| Compound | Space group | Case | Method | Remark | Result | lab value |
|---|---|---|---|---|---|---|
| In2S3 | P6_1, no. 169 | - | hybrid DFT (HSE06) | - | calculated bandgap 2.8 eV | In2S3 (beta, tetragonal, I41/amd): band gap = 2.0 eV (single crystal, optical absorption) |
| Na3GdI6 | C2, no. 5 | - | r2SCAN+U, at the ground state's structure | - | estimated depth of the Ce³⁺ 5d level below the conduction band edge 0.63 eV | - |
| Ti2Cr3Si(10-12) | P6_3/mmc, no. 194 | nonmagnetic calculation | DFT (r2SCAN) | - | γ_surf 2.9 J/m^2 | - |
| Li2Ta4O11(01-12) | R-3c, no. 167 | - | DFT (r2SCAN) | - | γ_surf 1.1 J/m^2 | - |
| PrCoSb2 | P4/nmm, no. 129 | - | DFT (r2SCAN) | - | modulus of rigidity 40 GPa; E 102 GPa | - |
| Cu2HfGe | P63/mmc | (11-20) surface | DFT (r2SCAN) | - | work function Φ 4.8 eV | - |
| CuCd2InSe4 | Cm, no. 8 | - | r2SCAN+rVV10 | - | formation energy -0.6 eV atom⁻¹ | - |
| Y4Si3 | I-43d, no. 220 | - | DFT (r2SCAN) | - | cell volume per atom 24 Å³ per atom | - |
| Zn2Ga2O5 | P63/mmc | - | DFT (r2SCAN) | - | magnetic moment per atom 0.0 μ_B/atom | - |
| ScGe2(130) | Cmcm, no. 63 | - | DFT (r2SCAN) | - | γ_surf 1.1 J/m^2 | - |
| KY2AgS4 | Cmcm, no. 63 | - | r2SCAN+rVV10 | no self-trapped carrier was found | EST(h⁺) 0.00 eV | - |
| HoRhSn(30-32) | P-62m, no. 189 | - | DFT (r2SCAN) | - | γ_surf 1.3 J/m^2 | - |
| ZnZr6N4 | P6_3/mmc, no. 194 | - | DFT (r2SCAN) | the magnetic order is undecided | magnetic moment per atom 0.1 μ_B/atom | - |
| Er2CI2(0001) | P-3m1, no. 164 | - | DFT (r2SCAN) | - | γ_surf 0.0 J/m^2 | - |
| sinhalite (MgAlBO4) | - | - | DFT (r2SCAN) | - | r2SCAN-calculated ε_inf 2.82 | - |
| Fe4Co3Si3 | R3m, no. 160 | - | DFT (r2SCAN) | - | bulk modulus K 246 GPa | - |